First-principles data

crystal & space group & system & method & remark & result & experiment \\
\hline
CsCl-type MgPd & Pm-3m & +3% uniaxial strain along [001] & AM05 & - & minimum optical phonon frequency ω_min at the Γ point (imaginary modes negative) 250.5 1/cm & - \\
In2GaN3 (indium gallium nitride) & Imm2, #44 & - & DFT (PBE) & - & minimum optical phonon frequency ω_min at the Γ point (imaginary modes negative) 105.1 1/cm & - \\
LaLuO3 & P3m1 & - & DFT (PBEsol) & - & minimum optical phonon frequency ω_min at the Γ point (imaginary modes negative) 100.0 1/cm & - \\
beta-N4Si3 & - & started as P63/m & DFT (PBEsol) & - & minimum optical phonon frequency ω_min at the Γ point (imaginary modes negative) 173.9 1/cm; mean electronic dielectric constant ε_∞ 4.311 & electronic permittivity = 4 \\
cubic perovskite BiKO3 & - & - & PET-OMAD-S (machine-learned potential) & - & minimum optical phonon frequency ω_min at the Γ point (imaginary modes negative) 93.62 1/cm & - \\
ordered Ba0.5Ca0.5ZrO3 & Pmm2, #25 & - & MACE-MPA-0 (machine-learned potential) & - & minimum optical phonon frequency ω_min at the Γ point (imaginary modes negative) 84.01 1/cm & - \\
Cd2HgS2Se & P3m1, #156 & - & PBE+D3(BJ) & - & minimum optical phonon frequency ω_min at the Γ point (imaginary modes negative) 16.26 1/cm & - \\
L12 NbRu3 & Pm-3m & at 7.5 GPa & MACE-MPA-0 (machine-learned potential) & - & minimum optical phonon frequency ω_min at the Γ point (imaginary modes negative) 84.49 1/cm & - \\
MoCo2 intermetallic & Fd-3m, #227 & - & SevenNet-0 (machine-learned potential) & - & minimum optical phonon frequency ω_min at the Γ point (imaginary modes negative) 40.33 1/cm & - \\
MgHgZnSe3 (magnesium mercury zinc selenide) & P3m1, #156 & - & SevenNet-l3i5 (machine-learned potential) & - & minimum optical phonon frequency ω_min at the Γ point (imaginary modes negative) -64.52 1/cm & - \\
Ta2NbN3 (tantalum niobium nitride) & R32, #155 & - & r2SCAN meta-GGA & doubtful: differences from other cells or methods may come from unequal k-meshes, smearings or other settings & minimum optical phonon frequency ω_min at the Γ point (imaginary modes negative) 220.1 1/cm & - \\
Ga2AlP3 (gallium aluminum phosphide) & I-4m2, #119 & -1.5% biaxial strain in the (001) plane & GFN1-xTB (tight binding) & - & minimum optical phonon frequency ω_min at the Γ point (imaginary modes negative) 86.35 1/cm & - \\